With DFT (PBE), we obtain for Y5Si3Ge (P6_3/mcm) (remark: without LO-TO splitting) a highest zone-center phonon frequency of 254 cm-1.
With DFT (PBE), we obtain for rock-salt vanadium mononitride (remark: without LO-TO splitting) a highest zone-center phonon frequency of 370 cm-1.
Calculations on Cu3CS (Pmmm) with PET-OMAD-S (machine-learned potential) (remark: without LO-TO splitting) yield a highest zone-center phonon frequency of 771 cm-1.
Calculations on MgZnTe2 (P3m1) with MACE-MPA-0+D3(BJ) (machine-learned potential) (remark: without LO-TO splitting) yield a highest zone-center phonon frequency of 257 cm-1.
With DFT (PBEsol), we obtain for CoSe (P63/mmc) (remark: without LO-TO splitting) a highest zone-center phonon frequency of 252 cm-1.
With DFT (PBE), we obtain for titanium monoaluminide (TiAl) (P-6m2) (biaxially strained by +2% in the (0001) plane) (remark: without LO-TO splitting) a highest zone-center phonon frequency of 338 cm-1.
With MACE-MPA-0 (machine-learned potential), we obtain for WCoCu (P3_112) (remark: without LO-TO splitting) a highest zone-center phonon frequency of 215 cm-1.
With WC, we obtain for tetragonal lead titanium oxide (+1.5% equibiaxial strain in (100), other strain components zero) (remark: without LO-TO splitting) a highest zone-center phonon frequency of 617 cm-1. Measurements on unstrained PbTiO3 (tetragonal perovskite, P4mm) find a highest zone-centre phonon of 626.8 cm⁻¹ (ceramic, 300 K, unpolarised Raman).
With DFT (PBEsol), we obtain for Na2CdSe2 (Ibam) (at the lattice parameters of Na2ZnSe2) (remark: without LO-TO splitting) a highest zone-center phonon frequency of 231 cm-1.
Calculations on GaB5N6 (P-62m) with GFN1-xTB (tight binding) (remark: doubtful: it relaxed to a cell whose proportions differ from the given one's by over 8%; without LO-TO splitting) yield a highest zone-center phonon frequency of 1298 cm-1.
With AM05, we obtain for L12 Mg3In (remark: without LO-TO splitting) a highest zone-center phonon frequency of 246 cm-1.
With CHGNet 0.3.0 (machine-learned potential), we obtain for tricobalt tetraoxide (Co3O4) (Fd-3m) (biaxially strained by +3% in the (001) plane) (remark: without LO-TO splitting) a highest zone-center phonon frequency of 380 cm-1. As measured, unstrained Co3O4 (normal cubic spinel, Fd-3m) has a highest zone-centre phonon of 691 cm⁻¹ (Raman).